Simulation summary

| Compound | Symmetry | System | Functional | Result | experiment |
|---|---|---|---|---|---|
| cubic GaNiSc2 | Fm-3m | - | the learned potential PET-OMATPES, at its own relaxed structure and not DFT's | volume after relaxation with a machine learning potential 17.27 Å^3/atom; formation energy ΔEf with structures relaxed and evaluated by a machine-learned interatomic potential -0.556 eV atom⁻¹; ΔE_MLIP vs. competing phases (all phases MLIP-relaxed) 42 meV/atom | - |
| Ba2MnUO6 | Fm-3m | - | r2SCAN+U | maximum local magnetic moment 4.16 μ_B; magnetic polarization J 0.38 T; ferromagnetic stabilization energy relative to the lowest competing magnetic order 2 meV per magnetic atom | - |
| monoclinic Bi2CoLa6 | P21/c | - | r2SCAN | net magnetic moment μ 0.12 μB per atom | - |
| orthorhombic FO3V2 | Amm2 | - | r2SCAN+U | calculated lowest direct bandgap 0.76 eV | - |
| tetragonal Cl5Cs6F7V2 | P4/mmm | - | r2SCAN+U | formation energy per atom -2.71 eV atom⁻¹ | - |
| SrCaCuH6 | P4/nmm | - | PBEsol | net magnetic moment μ 0.00 μB per atom | - |
| (10-11) alpha-Hf surface | - | - | PBE | E_vac − EF 3.96 eV | Hf (P63/mmc): work function 3.6 eV (thermionic) |
| monoclinic ordered Cs0.5Li0.5FeO2 | P21 | - | r2SCAN | ρ 4.15 g cm⁻³; energy above the convex hull of competing phases 68 meV/atom; E_coh 4.65 eV atom⁻¹ | - |
| tetragonal N5SiTh2Y | P4/ncc | - | r2SCAN | volume per atom 14.3 Å^3/atom | - |
| cubic CrTe2 | Fd-3m | - | PBE | maximum local magnetic moment 2.76 μ_B; magnetic polarization J 0.37 T; magnitude of the spin polarization at the Fermi level 47 %; ferromagnetic stabilization energy relative to the lowest competing magnetic order 48 meV per magnetic atom | CrTe2 (P-3m1): saturation moment per atom 0.7 μB (magnetisation) |
| FeOF | Pca21 | transition: Néel | r2SCAN+rVV10 fit to orders, mean field | Néel temperature in the mean-field approximation from a fit to the energies of magnetic configurations 1225 K | - |
| cubic Cs2LaO6Re | Fm-3m | - | PBEsol, harmonic | lowest zone-centre optic phonon wavenumber calculated with PBEsol (negative when imaginary) 94 cm^-1; GGA-PBEsol frequency of the top Gamma-point phonon excluding the LO shift 824 cm^-1; lowest cell-doubling zone-boundary phonon frequency from PBEsol (imaginary frequencies given as negative) 66 cm^-1; PBEsol frequency of the most unstable phonon mode (negative, or 0 if no mode is unstable) 0 cm^-1; upper edge of the PBEsol phonon spectrum 824 cm^-1; centroid of the PBEsol phonon density of states 278 cm^-1 | - |
| tetragonal Nb5Sb4 | I4/m | - | r2SCAN | ρ 8.18 g cm⁻³; energy above the convex hull of competing phases -24 meV/atom; E_coh 5.07 eV atom⁻¹; density of states at the Fermi level 0.46 per eV per atom | density 8.17 g/cm³ |
| hexagonal GdMgPt | P-62m | - | r2SCAN | volume per atom 21.6 Å^3/atom | volume 21.44 Å³/atom (diffraction) |
| MgFeF6 | P42nm | - | r2SCAN+U | maximum local magnetic moment 3.35 μ_B; magnetic polarization J 0.00 T; ferromagnetic stabilization energy relative to the lowest competing magnetic order -1 meV per magnetic atom | - |
| BiTeI | Pnma | - | HSE06 | calculated lowest direct bandgap 1.70 eV | BiTeI (P-3m1): band gap 0.38 eV |